Calculated properties

When MgTi2O2(PO4)2 (space group #14) is calculated with HSE06 hybrid DFT, the computed electronic band gap is 5.17 eV. In experiments on MgTi2O2(PO4)2 (P21/c), the band gap is 3.37 eV (powder, diffuse reflectance). When LiIn3P2S2 (space group #42) is calculated with r2SCAN meta-GGA, the ΔE_f is -0.67 eV atom⁻¹.